DFT results

MoO3 [P21] / r2SCAN, of the electrons alone, at long wavelengths / optical birefringence 0.354 / optical index n 2.326; vs experiment: MoO3 (Pnma): refractive index 2.3
YOF [P$\bar{3}$m1] / r2SCAN, of the electrons alone, at long wavelengths / optical birefringence 0.120 / optical index n 1.756; vs experiment: YOF (orthorhombic): refractive index 1.76 (at 589 nm)
Tl2InBr2Cl [P-3m1] / r2SCAN, of the electrons alone, at long wavelengths / optical birefringence 0.036 / optical index n 2.446
RbNa2Au3P2 [R-3m] / r2SCAN, of the electrons alone, at long wavelengths / optical birefringence 1.350 / optical index n 3.487
Sc$_2$ZnS$_4$ thiospinel / r2SCAN, of the electrons alone, at long wavelengths / optical birefringence 0.000 / optical index n 2.615
tetragonal LaOCl [P4/nmm] / r2SCAN, of the electrons alone, at long wavelengths / optical birefringence 0.057 / optical index n 2.015
CdCuCsS$_2$ [I$\bar{4}$m2] / r2SCAN, of the electrons alone / optical birefringence 0.218 / optical index n 2.263
Sn$_6$MgLi$_{10}$F$_{36}$ [P312] / r2SCAN, of the electrons alone, at long wavelengths / optical birefringence 0.029 / optical index n 1.319
GaCdSbS$_4$ [I$\bar{4}$] / r2SCAN, of the electrons alone, at long wavelengths / optical birefringence 0.405 / optical index n 3.093
RhSi3SbAs2 [Cm] / r2SCAN, of the electrons alone / optical birefringence 0.381 / optical index n 4.380
Mo$_2$V$_2$O$_{11}$ [C2/m] / r2SCAN, of the electrons alone, at long wavelengths / optical birefringence 0.676 / optical index n 2.462
Li2TiO3 [Imm2] / HSE06, of the electrons alone, at long wavelengths / optical birefringence 0.319 / optical index n 2.056
MoZr$_2$O$_6$F$_2$ [Cmm2] / r2SCAN, of the electrons alone, at long wavelengths / optical birefringence 0.528 / optical index n 2.141
TaOCl2 [C2/m] / r2SCAN, of the electrons alone, at long wavelengths / optical birefringence 0.527 / optical index n 2.178
WS$_2$ [P31m] / r2SCAN, of the electrons alone, at long wavelengths / optical birefringence 2.189 / optical index n 4.240; vs experiment: WS2 (P63/mmc): size of the birefringence 1.31 (roughly, optically negative, for light of 1,550 nm, by spectroscopic ellipsometry, on exfoliated multilayer flakes), refractive index 3.75 (at 1550 nm, in the basal plane, spectroscopic ellipsometry)
CdCs$_2$Ge$_4$ [Imm2] / r2SCAN, of the electrons alone, at long wavelengths / optical birefringence 0.948 / optical index n 2.484
LiInC$_2$O$_6$ [C2/c] / HSE06, of the electrons alone, at long wavelengths / optical birefringence 0.189 / optical index n 1.657
KPaO3 [Pm-3m] / r2SCAN, of the electrons alone, at long wavelengths / optical birefringence 0.000 / optical index n 2.026
KSbTe$_2$ [R$\bar{3}$m] / r2SCAN, of the electrons alone / optical birefringence 1.416 / optical index n 3.440
LiGaC$_2$N$_4$ [C2/m] / r2SCAN, of the electrons alone / optical birefringence 0.704 / optical index n 1.964
ZrK$_2$As$_2$O$_6$ [R$\bar{3}$m] / HSE06, of the electrons alone, at long wavelengths / optical birefringence 0.267 / optical index n 1.815
BeGa2Te4 [I-4] / r2SCAN, of the electrons alone, at long wavelengths / optical birefringence 0.014 / optical index n 2.996
Be(BF4)F [P21] / r2SCAN, of the electrons alone, at long wavelengths / optical birefringence 0.010 / optical index n 1.347
KRbSe$_3$ [Cmc2$_1$] / r2SCAN, of the electrons alone / optical birefringence 0.760 / optical index n 2.298
SnBe$_2$F$_6$ [C2] / r2SCAN, of the electrons alone / optical birefringence 0.029 / optical index n 1.522
BiTeBr [Pnma] / r2SCAN, of the electrons alone, at long wavelengths / optical birefringence 0.695 / optical index n 3.035
CuBiLi$_2$Cl$_6$ [R3] / r2SCAN, of the electrons alone, at long wavelengths / optical birefringence 0.139 / optical index n 1.961
CaLiAs [Pnma] / r2SCAN, of the electrons alone, at long wavelengths / optical birefringence 0.047 / optical index n 2.808
β-PbO [Pbcm] / r2SCAN, of the electrons alone / optical birefringence 0.173 / optical index n 2.493; vs experiment: size of the birefringence 0.2 (massicot), refractive index 2.61 (massicot, at 589 nm)
Li$_2$KF$_3$ [P$\bar{6}$2m] / r2SCAN, of the electrons alone, at long wavelengths / optical birefringence 0.019 / optical index n 1.322
GaNaCs$_2$P$_2$ [Ibam] / r2SCAN, of the electrons alone, at long wavelengths / optical birefringence 0.379
LiNa$_2$PS$_4$ [I$\bar{4}$2m] / r2SCAN, of the electrons alone, at long wavelengths / optical birefringence 0.046 / optical index n 2.055